Simulation summary

- trigonal TaW5N6 (P3m1): MACE-MPA-0 (machine-learned potential) B_0 184 GPa
- wurtzite HgTe: DFT-PBEsol B_0 42 GPa [experiment: HgTe (F-43m): bulk modulus = 42.3 GPa]
- trigonal Sc2InN3 (P-3m1): DFT (LDA) B_0 215 GPa
- tetragonal WHfCN (P4/mmm), in the unit cell of TiHfCN: DFT-PBEsol B_0 328 GPa
- tetragonal NbAs (I41md), in the unit cell of NbP: DFT-PBE B_0 253 GPa [experiment: NbAs (tetragonal, I41md): bulk modulus = 179.6 GPa (powder, 300 K, high-pressure XRD)]
- B5P2As2Sb (Imm2): DFT-PBEsol B_0 142 GPa
- Au: DFT-PBEsol B_0 176 GPa [experiment: bulk modulus = 173 GPa (fcc, 293 K, adiabatic, from elastic moduli)]
- orthorhombic Sc2O3 (Pbcn): MACE-MPA-0 (machine-learned potential) B_0 171 GPa [experiment: Sc2O3 (Ia-3): bulk modulus = 198 GPa (single crystal, equation of state)]
- tetragonal IrRh4Al5 (P4/m): PET-OMat-S (machine-learned potential) B_0 196 GPa
- cubic TaFe3 (Fm-3m): MACE-MPA-0 (machine-learned potential) B_0 197 GPa
- rhombohedral Zr3Sn3N8 (R-3m): SevenNet-0 (machine-learned potential) B_0 186 GPa
- ZrGeO4 (P21212): rigid-ion Morse (force field) B_0 258 GPa [experiment: ZrGeO4 (I41/a): bulk modulus = 238 GPa]
- tetragonal MgHgTe2 (P4/mmm): MACE-MPA-0 (machine-learned potential) B_0 41 GPa
- Mg2SnSiO6 (R3): MACE-MPA-0 (machine-learned potential) B_0 155 GPa
- hexagonal TaNbC2 (P-6m2): MACE-MPA-0 (machine-learned potential) B_0 285 GPa
- trigonal Co2CuAl2 (P3m1): MACE-MPA-0 (machine-learned potential) B_0 125 GPa
- tetragonal SrZnSi3 (I4mm): DFT-PBE B_0 66 GPa
- orthorhombic SnGeO4 (Cmmm): DFT-PBE B_0 173 GPa
- LiPdZn2 (Fm-3m), at 5 GPa: DFT-PBEsol B_0 127 GPa
- orthorhombic HfZrGe2O8 (C222): DFT-PBE B_0 169 GPa
- SnCdSe2 (R3m): PET-OMAD-S (machine-learned potential) B_0 40 GPa
- rhombohedral ScAlO3 (R3c): rigid-ion Morse (force field) B_0 211 GPa [experiment: ScAlO3 (orthorhombic perovskite, Pnma): bulk modulus = 218 GPa (298 K)]
- YScN2 (P4/mmm): optB86b-vdW B_0 182 GPa
- orthorhombic In4AlSb5 (Imm2): PET-OMAD-S (machine-learned potential) B_0 41 GPa